DFT results

Q: What does r²SCAN give for substitutional Pb on the Ga site (Pb_Ga) in GaSc2Zn in #123 (1 out of 8)?
A: The length of lattice vector a is 4.730 Å, the cell length c is 3.367 Å, the average distance from the dopant site to its 8 nearest neighbors is 2.997 Å and the lattice volume change on a per-atom basis is 1.886 %.

Q: What does r²SCAN give for substitutional Al on the Ge site (Al_Ge) (site 1 of 5) in CGe7 in #25 (1 out of 56)?
A: The length of lattice vector a is 3.795 Å, the b-axis length is 7.686 Å, the cell length c is 5.416 Å, the average distance from the dopant site to its 4 nearest neighbors is 2.461 Å and the lattice volume change on a per-atom basis is 0.018 %.

Q: What does r²SCAN give for substitutional Ca on the Sr site (Ca_Sr) in AgAuO4Sr2 in #12 (1 out of 6)?
A: The length of lattice vector a is 7.199 Å, the b-axis length is 9.486 Å, the cell length c is 3.585 Å, the average distance from the dopant site to its 6 nearest neighbors is 2.441 Å and the lattice volume change on a per-atom basis is -2.059 %.

Task: estimate the r²SCAN result for In3Ga2P2Sb3 in C2.
Answer: length of lattice vector a 13.65 Å, b-axis length 6.133 Å and cell length c 9.607 Å

Task: estimate the r²SCAN result for Au4CuPd3 in #12.
Answer: length of lattice vector a 8.713 Å, b-axis length 4.055 Å and cell length c 8.078 Å

Task: estimate the HSE06+D3 result for hafnium trisulfide in #11.
Answer: length of lattice vector a 5.079 Å, b-axis length 3.577 Å, cell length c 9.125 Å and conventional unit cell angle β 96.75 °
In experiments on it, a = 5.092, b = 3.595, c = 8.967 Å (diffraction, on the paper's own axes).

Q: What does r2SCAN+D3(BJ) give for Pt5S4Se3Te3 in #1?
A: The length of lattice vector a is 3.754 Å, the b-axis length is 6.439 Å and the cell length c is 13.96 Å.

Q: What does r²SCAN give for substitutional Cd on the Li site (Cd_Li) in CsH6Li2N3 in #63 (Cd doping level: 25%)?
A: The length of lattice vector a is 8.989 Å, the b-axis length is 11.79 Å, the cell length c is 5.607 Å, the average distance from the dopant site to its 6 nearest neighbors is 2.477 Å and the lattice volume change on a per-atom basis is 14.70 %.

Task: estimate the r²SCAN result for dimolybdenum carbide in #162.
Answer: length of lattice vector a 5.217 Å, cell length c 4.751 Å, calculated density 9.073 g/cm³, mean nearest-neighbour (NN) spacing 2.103 Å and smallest interatomic separation 2.100 Å
As measured, Mo2C (phase not stated) has a density of 9.2 g/cm³ (X-ray (theoretical) density).

Task: estimate the r2SCAN+D3(BJ) result for S2Se8Sn4Zr in #156.
Answer: length of lattice vector a 3.790 Å and cell length c 30.82 Å

Task: estimate the GGA-PBEsol result for MnSn2 in I4/mcm.
Answer: length of lattice vector a 6.506 Å and cell length c 5.318 Å
Experiment gives it a = 6.65, c = 5.43 Å (CuAl2 type (C16)).

Q: What does HSE give for substitutional Cl on the S site (Cl_S) (site 1 of 5) in NaPS3 in #11 (1 out of 24)?
A: The length of lattice vector a is 6.929 Å, the b-axis length is 8.031 Å, the cell length c is 9.123 Å, the ⟨d_NN⟩ at the dopant site is 2.672 Å and the lattice volume change on a per-atom basis is 0.397 %.